Simulation summary

DFT (r2SCAN) predicts that tetragonal AuTi3 (space group P4/mmm, No. 123) (lattice fixed to that of Ti3Cu) has a frequency of the lowest Γ-point optical mode (negative values denote imaginary frequencies) of 116.7 cm⁻¹.
r²SCAN-L predicts that trigonal Co2SiSn2 (space group P-3m1, No. 164) has an electronic DOS in a window of about ±0.2 eV centered on the Fermi energy of 0.682 states/eV per atom.
B3LYP gives rhombohedral CsScTe2 (space group R-3m, No. 166) a theoretical VBM–CBM gap of 2.0 eV.
DFT (r2SCAN) predicts that BaPtS6 (space group P-1) (remark: doubtful) has a me* of 0.90 mₑ.
DFT (LDA) predicts that tetragonal CoSn2 (space group I4/mcm, No. 140) (+2.4% strain applied along the [100] axis) has a frequency of the lowest Γ-point optical mode (negative values denote imaginary frequencies) of 103.4 cm⁻¹.
Stillinger-Weber (force field) predicts that rhombohedral Cd3Se7Zn4 (space group R3m, No. 160) ((0001) plane strained biaxially by -1%) (remark: without LO-TO splitting) has a highest-frequency Γ mode without LO–TO splitting of 327 cm⁻¹.
DFT (LDA) predicts that cubic GaMnRh2 (space group Fm-3m, No. 225) (+1.5% strain applied along the [001] axis) has an electronic DOS in a window of about ±0.2 eV centered on the Fermi energy of 0.598 states/eV per atom, an average Fermi velocity of 2.105 10⁵ m/s, a spin polarisation of the electronic states near the Fermi level of 88.49 %, a largest local spin magnetic moment μ_spin of 3.214 μ_B, an energy difference ΔE with respect to the unstrained lattice of 1.731 meV/atom and a σ (uniaxial, tension positive) of 2.758 GPa.
DFT-PBEsol predicts that CoPt (space group Pmma) (remark: not the ground state) has an electronic DOS in a window of about ±0.4 eV centered on the Fermi energy of 1.454 states/eV per atom and a largest local spin magnetic moment μ_spin of 1.870 μ_B. Experimentally, CoPt (CuAuI type, P4/mmm) has an ordered moment of 1.6 μB (for Co, atomically ordered).
DFT (r2SCAN) gives tetragonal CeCoGe3 (space group I4mm, No. 107) (+0.5% strain applied along the [100] axis) a c-axis lattice parameter of 9.678 Å, a mass density of 7.755 g cm⁻³, a nearest-neighbor distance averaged over all atoms of 2.454 Å, a minimum first-shell distance around Ce of 3.094 Å, a longest Ce bond length in the first coordination shell of 3.471 Å and an average strain perpendicular to the loading direction of -0.130 %. Experimentally, unstrained CeCoGe3 (I4mm) has a = 4.319, c = 9.83 Å (diffraction).
DFT (r2SCAN) predicts that tetragonal As2PbZn (space group I-42d, No. 122) has a mean atomic volume of 27 Å^3/atom.
DFT-PBEsol predicts that ZnWO4 (space group P2/c) (-2.4% uniaxial strain along [001]) has a mean atomic volume of 11 Å^3/atom. Experiment gives unstrained ZnWO4 (P2/c) a volume of 11.03 Å³/atom (diffraction).
r²SCAN+SOC predicts that cubic TaV (space group Pm-3m, No. 221) (1/1 superlattice) has an electronic DOS in a window of about ±0.4 eV centered on the Fermi energy of 1.559 states/eV per atom, a Drude plasma energy ħω_p averaged over directions of 7.952 eV and a direction-averaged resistivity scaling figure of merit (ρ0λ) of 3.981 10⁻¹⁶ Ω m².
MACE-MPA-0 (machine-learned potential) gives rhombohedral CrF6Rb (space group R-3, No. 148) ((0001) plane strained biaxially by -1.2%) (remark: doubtful) an energy difference ΔE with respect to the unstrained lattice of 0.842 meV/atom and a direction-averaged in-plane stress σip (positive for tension) of -0.595 GPa.
Tersoff (force field) predicts that hexagonal-diamond Ge (-1% strain applied along the [1-100] axis) has a mean atomic volume of 22 Å^3/atom. In the lab, unstrained Ge (Fd-3m) shows a volume of 22.63 Å³/atom (298 K, diffraction).
SCAN gives hexagonal HfTe (space group P-6m2, No. 187) a formation energy of -0.7 eV/atom.
hybrid DFT (HSE06) gives trigonal AsGa2P (space group P3m1, No. 156) a theoretical VBM–CBM gap of 1.7 eV. As measured, GaP0.5As0.5 (alloy, F-43m) has a band gap of 2.05 eV.
r²SCANh predicts that In4AlSb4As (space group Imm2) has a theoretical lowest direct band-gap energy E_dir of 0.665 eV.
r²SCAN+D3(BJ) predicts that Na2LiMoF6 (space group Fm-3m) has a me* of 0.59 mₑ.
PBEsol+D3(BJ) gives monoclinic CuGaSeTe (space group Cc, No. 9) a formation energy of -0.2 eV/atom.
DFT (LDA) predicts that MgIn2TiO6 (space group R3) has a theoretical VBM–CBM gap of 2.8 eV.
hybrid DFT (HSE06) gives rhombohedral I6KLaNa2 (space group R3, No. 146) a theoretical lowest direct band-gap energy E_dir of 4.631 eV.
SevenNet-l3i5 (machine-learned potential) predicts that orthorhombic Ag4HfMg (space group Cmmm, No. 65) (pressurized to 1.5 GPa) (remark: without LO-TO splitting) has a highest-frequency Γ mode without LO–TO splitting of 225 cm⁻¹.
HSE12 predicts that Ag3Cd2BiO6 (space group C2/m) (remark: doubtful) has a theoretical VBM–CBM gap of 1.3 eV.
DFT (LDA) gives tetragonal GeSiTa4 (space group I422, No. 97) a mean atomic volume of 16 Å^3/atom.
DFT (LDA) predicts that tetragonal AlGaNP (space group I-4m2, No. 119) has a formation energy of -0.1 eV/atom.
DFT-PBEsol predicts that rhombohedral NNb2 (space group R-3m, No. 166) (pressurized to 8 GPa) has a mean atomic volume of 13 Å^3/atom.
DFT-PBEsol predicts that tetragonal AlAuNi2 (space group P4/mmm, No. 123) has a frequency of the lowest Γ-point optical mode (negative values denote imaginary frequencies) of 126.4 cm⁻¹, an e-ph resistivity at 300 K (I ∥ ab) of 23.85 uOhm cm, a 300 K lattice-scattering resistivity along c of 17.02 uOhm cm, a λe-ph of 0.124 and an electron mean free path λ (300 K) of 14.35 nm.
DFT (r2SCAN) predicts that In3GaSb4 (space group I-42m) has a frequency of the lowest Γ-point optical mode (negative values denote imaginary frequencies) of 44.07 cm⁻¹, an average lattice thermal conductivity at 300 K of 12.40 W/(m K), a κL (⊥ c, 300 K) of 12.66 W/(m K), a c-axis κ_lat at 300 K of 11.90 W/(m K) and a directionally averaged lattice thermal conductivity at 300 K without isotope scattering of 12.47 W/(m K).
PET-OMAD-S (machine-learned potential) gives tetragonal MgNbSb (space group P4/nmm, No. 129) a mean atomic volume of 21 Å^3/atom.
PET-OMAD-S (machine-learned potential) predicts that cubic AuPdSn (space group F-43m, No. 216) has a frequency of the lowest Γ-point optical mode (negative values denote imaginary frequencies) of 110.3 cm⁻¹.
DFT-PBEsol gives ferroelectric orthorhombic HfO2 ((100) plane strained biaxially by -2%) a mean atomic volume of 11 Å^3/atom. Experimentally, unstrained HfO2 (P21/c) has a volume of 11.53 Å³/atom (diffraction).
DFT (LDA) predicts that tetragonal CdMg3S4 (space group P-4m2, No. 115) has a frequency of the lowest Γ-point optical mode (negative values denote imaginary frequencies) of 57.43 cm⁻¹.